Calculated properties

| formula | symmetry | system | expt. | method | remark | computed band gap [eV] |
|---|---|---|---|---|---|---|
| orthorhombic SeSn2Te | Pmn21 | +2.4% uniaxial strain parallel to [100] | - | DFT-LDA | - | 0.45 |
| cubic Cr2Ru | Fd-3m | at a pressure of 4.5 GPa | - | MN12-SX | - | 0.00 |
| monoclinic Bi2ClS4Y | C2/m | at a pressure of 1.5 GPa | - | SCAN | - | 1.88 |
| monoclinic Hf3O18Si3Y4 | Cm | - | - | HSE06 hybrid DFT | - | 5.49 |
| triclinic C6H3F5O3Se | P-1 | at a pressure of 0.5 GPa | - | DFT-LDA | - | 3.25 |
| monoclinic C2H12Al2N2 | P21/c | - | - | B3PW91 | - | 6.21 |
| tetragonal GePRh2Y | I4mm | - | - | HSE06 hybrid DFT | - | 0.00 |
| rhombohedral BeCd4S5 | R3m | - | - | HSE06 hybrid DFT | - | 2.36 |
| wurtzite MgTe | - | - | band gap 3.49 eV (β, wurtzite, direct) | HSE06 hybrid DFT | - | 3.30 |
| monoclinic S3Ti | P21/m | [100], [010] shear strain component = +3.6% | unstrained S3Ti (P21/m): band gap 0.9 eV (77 K, photocurrent spectroscopy) | HSE06+D3 | - | 0.94 |
| C5H4N2O3S2 | P-1 | -2.4% biaxial strain in the (001) plane | - | HSE06+D3(BJ) | - | 3.03 |
| monoclinic Mo3S7SeV | Cm | uniaxial [001] strain of -3%, laterally clamped | - | r2SCAN meta-GGA | - | 0.00 |
| monoclinic Sb2Zn3 | C2/m | -1.2% equibiaxial strain in (010) | - | DFT-LDA | - | 0.00 |
| rhombohedral CsGd4Rb3S8 | R-3m | fixed CsRb3Gd4Se8 cell | - | HSE12 | - | 3.45 |
| SrPdGe3 | I4mm | - | band gap 0 eV (BaNiSn3 type, a metal, no gap) | HSE06 hybrid DFT | - | 0.00 |
| orthorhombic AuBaScTe3 | Cmcm | -1.6% equibiaxial strain in (001) | - | HSE06 hybrid DFT | - | 0.89 |
| trigonal HfSe5Te5Ti4 | P3m1 | - | - | HSE06 hybrid DFT | - | 0.00 |
| orthorhombic Ge2LiP3 | Imm2 | - | - | HSE06 hybrid DFT | - | 0.88 |
| thiourea (CH4N2S) | Pnma | at 4 GPa | - | DD-r2SCANH | - | 5.38 |
| tetragonal CdSe2Zn | P4/mmm | - | CdSe2Zn (alloy, F-43m): band gap 2.1 eV (experimental value quoted from Adachi's 2009 compilation) | HSE06 hybrid DFT | - | 0.00 |
| monoclinic C10H8BrN3O2 | P21/m | -2% equibiaxial strain in (001) | - | TPSSh | - | 3.10 |
| orthorhombic Ag3Sr | Pnma | - | - | HSE06 hybrid DFT | - | 0.00 |
| trigonal AlCo2In | P-3m1 | fixed Rh2AlIn cell | - | PBEsol+DMFT | - | 0.00 |
| tetragonal CO2 | P42/mnm | at a pressure of 1.5 GPa | - | TASK | - | 9.03 |
| Cd7Se3Te4 | R3m | on the lattice of Cd7S3Te4 | - | DFT (PBEsol) | - | 0.17 |
| monoclinic HgSe2TeZn2 | Cm | - | - | CAM-B3LYP | - | 3.60 |
| rhombohedral Mg4S5Zn | R3m | - | - | HSE06 hybrid DFT | - | 3.90 |
| CsCl-type SbY | - | - | - | HSEsol | - | 0.00 |
| trigonal Fe6Ni2Pt | P-3m1 | - | - | HISS | doubtful: it relaxed to a cell whose proportions differ from the given one's by over 8% | 0.00 |
| tetragonal SrTe3 | P-421m | at a pressure of 1 GPa | - | HSE06 hybrid DFT | - | 1.21 |
| orthorhombic Al2CoSn | Cmcm | - | - | HSE06 hybrid DFT | - | 0.00 |
| Ga4AlBAs6 | P3m1 | on the lattice of Ga4AlBP6 | - | GW (G0W0@HSE06) | - | 1.22 |